Calculated properties

HSE gives Ge2O3(TeO3) in P31m a calculated band gap of 3.2 eV.
HSE06 with spin-orbit coupling predicts that rhombohedral SnAlTe in R3̄m has a calculated band gap of 0.1 eV.
r²SCAN predicts that orthorhombic Pd₁₈Co₂La₃Si₆ in Immm has a calculated band gap of 0.0 eV.
DD-r²SCANH predicts that trigonal scandium(III) fluoride in P3₁21 has a calculated band gap of 11.6 eV.
r²SCAN+rVV10 predicts that orthorhombic ordered In₀.₅Ga₀.₅Sb₂ in F222 has a calculated band gap of 0.0 eV.
HSE gives NaCuTe in P4/nmm a calculated band gap of 1.8 eV.
HSE predicts that AlTaO4 in I41md has a calculated band gap of 4.3 eV.
HSE gives Ra2Ge in Fm-3m a calculated band gap of 0.0 eV.
r²SCAN gives monoclinic VMnZn₃N₄ in P2₁ a calculated band gap of 0.0 eV.
HSE predicts that tetragonal GaGe₂As in I4̄2d has a calculated band gap of 0.6 eV.
HSE gives orthorhombic CdSrFr₄Po₄ in I222 a calculated band gap of 1.8 eV.
r²SCAN gives Re2FeB6 in P63/mmc a calculated band gap of 0.0 eV.
r²SCAN predicts that TiIn2Ge in P21/c has a calculated band gap of 0.0 eV.
r²SCAN+rVV10 gives orthorhombic SiB₂O₅ in C222₁ a calculated band gap of 6.6 eV.
HSE gives trigonal MnBi₂O₆ in P312 a calculated band gap of 1.9 eV.
HSE predicts that trigonal Ru₃NaO₈ in P3̄m1 has a calculated band gap of 0.9 eV.
r²SCAN+U gives Ti3O5 in Cmc21 a calculated band gap of 0.6 eV. Experimentally, Ti3O5 (C2/m) has a band gap of 0.14 eV.
HSE gives Mg3Si4(BF4)6F16 in P-3 a calculated band gap of 10.4 eV.
r²SCAN+U gives tetragonal NiMg₄O₅ in I4/m a calculated band gap of 4.3 eV.
HSE gives AlSi2C2N in P63mc a calculated band gap of 3.9 eV.
r²SCAN+rVV10 predicts that monoclinic ZrZn₂S₄ in Pm has a calculated band gap of 0.3 eV.
HSE predicts that monoclinic TcTiPb₂O₆ in C2/m has a calculated band gap of 1.8 eV.
HSE predicts that Li2Sc3AsS4 in R-3m has a calculated band gap of 0.7 eV.
HSE predicts that rhombohedral TiGeF₈ in R3̄ has a calculated band gap of 6.1 eV.